Relaxed structures from a DFT study of N on Ge's site in Ge (Fd-3m)

They can include metastable forms and reference structures, such as a clean host or a free molecule. Learned potentials proposed many of the starting structures, and made any amorphous part.

A periodic cell (Ge53N, charge -3), relaxed in r2SCAN with forces of up to 0.13 eV/Å left:
54
Lattice="8.5147 -8.5147 0 8.5147 0 8.5147 0 -8.5147 8.5147" pbc="T T T"
Ge 8.105 -6.638 1.797
Ge 2.039 -0.472 1.898
Ge 4.996 -3.515 2.158
Ge 9.315 -10.561 3.48
Ge 6.499 -7.731 3.465
Ge 3.576 -4.951 3.591
Ge 7.83 -9.219 4.925
Ge 10.663 -6.386 4.929
Ge 4.973 -6.413 4.992
Ge 2.122 -3.57 5.014
Ge 7.867 -3.61 4.959
Ge 4.97 -0.669 5.018
Ge 12.089 -10.668 6.435
Ge 6.431 -10.637 6.381
Ge 9.247 -7.807 6.388
Ge 6.384 -4.967 6.418
Ge 9.244 -13.578 6.516
Ge 3.505 -7.814 6.478
Ge 7.139 -1.414 7.081
Ge 7.782 -12.097 7.833
Ge 4.983 -9.257 7.81
Ge 10.652 -9.234 7.822
Ge 7.821 -6.395 7.814
Ge 10.728 -3.548 7.839
Ge 13.511 -6.314 7.857
Ge 4.935 -3.612 7.892
Ge 1.971 -6.631 8.08
Ge 12.009 -13.573 9.245
Ge 6.397 -7.82 9.249
Ge 12.089 -7.803 9.241
Ge 9.256 -4.968 9.241
Ge 9.231 -10.669 9.251
Ge 14.913 -10.669 9.274
Ge 3.537 -10.594 9.305
N 9.542 -16.171 9.447
Ge 6.454 -13.53 9.361
Ge 10.64 -12.114 10.672
Ge 7.802 -9.254 10.677
Ge 13.526 -9.217 10.668
Ge 4.965 -6.407 10.675
Ge 10.668 -6.389 10.677
Ge 7.848 -3.535 10.671
Ge 12.025 -16.373 12.049
Ge 9.165 -13.615 11.987
Ge 14.934 -13.481 12.068
Ge 12.081 -10.646 12.053
Ge 9.235 -7.819 12.096
Ge 6.396 -10.649 12.167
Ge 13.503 -12.062 13.483
Ge 10.669 -9.252 13.499
Ge 7.811 -6.388 13.508
Ge 12.082 -13.49 14.92
Ge 9.307 -10.711 14.92
Ge 14.893 -16.253 14.965
